Calculated properties

compound; space group; case; theory; mean atomic volume [A^3/atom]; measured
CsK2ScP2O8; P-3m1; -1.2% uniaxial strain along [11-20]; GGA-PBEsol; 14.5; unstrained CsK2ScP2O8 (P-3m1): volume = 14.72 Å³/atom (293 K, diffraction)
tetragonal Sc₂PN; No. 123; pressure: 4.5 GPa; rVV10; 15.0; -
rhombohedral TeSeO₆; No. 155; superlattice with 2/2 periodicity; PET-MAD-S 1.6 (machine-learned potential); 10.4; -
rhombohedral IrLiSe₂; No. 166; -; DFT-LDA; 17.6; -
tetragonal MgIn₂; No. 140; -; GGA-PBEsol; 24.4; -
hexagonal BiNaK₂; No. 194; -3% biaxial strain parallel to (0001); r2SCAN-L; 37.8; -
monoclinic PbSnAg₂Br₆; No. 8; -; AM05; 36.4; -
orthorhombic ordered Cd₀.₇₅Hg₀.₂₅S; No. 65; -; HSE06 hybrid DFT; 20.7; -
chalcopyrite-type ZnGeP₂; -; +2.4% biaxial strain parallel to (001); MACE-MPA-0 (machine-learned potential); 20.9; unstrained ZnGeP2 (I-42d): volume = 20.05 Å³/atom (diffraction)
tetragonal Ga₂InYN₄; No. 82; -; mBEEF; 13.9; -
CsPN2; Fd-3m; -; r2SCAN meta-GGA; 13.8; -
L21 InPd₂Gd; -; +1% biaxial strain parallel to (001); optB88-vdW+U; 20.1; unstrained InPd2Gd (Fm-3m): volume = 19.27 Å³/atom (diffraction)